Simulation summary

compound; symmetry; functional; remark; atomic volume [Å^3/atom]; expt.
Hf₃Ti₅Zn₂; Amm2; r2SCAN meta-GGA; -; 18.2; -
NiAg₅Au₂In₁₆; I222; SevenNet-l3i5 (machine-learned potential); -; 22.8; -
In₂AlAsSb₂; F222; PET-OMAD-S (machine-learned potential); -; 23.9; -
In₂AlAs₂Sb; C2/m; r2SCAN meta-GGA; -; 23.0; -
LiAgCuTaTe₄; P222; vdW-DF-cx; -; 29.8; -
Sr₃AsSb; Pmmn; r2SCAN meta-GGA; -; 35.8; -
Hf2Si; P-62m; PET-MAD-S 1.6 (machine-learned potential); -; 18.8; -
CoGa₂Al₆; Immm; MACE-MPA-0 (machine-learned potential); -; 17.1; -
CsRbS₂; Imm2; PBEsol+D3(BJ); -; 35.9; -
NbCu₂; I4/mmm; r2SCAN+SOC; -; 13.7; -
Sr₂Pt₂Al₃; C2/m; PET-OMat-S (machine-learned potential); -; 22.4; -
Zn₃Cd₅S₈; Cm; MACE-MPA-0 (machine-learned potential); -; 23.8; -
rhombohedral LaCrO₃; -; MACE-MPA-0 (machine-learned potential); not the ground state; 12.3; volume 11.79 Å³/atom (diffraction)
NbRh3Co3Al; Amm2; HSE06 hybrid DFT; -; 12.7; -
TiSn₃S₃Se₅; Pm; PET-OMat-S+D3(BJ) (machine-learned potential); -; 23.5; -
Ta₃VPd₄; I4mm; DFT (PBEsol); -; 15.6; -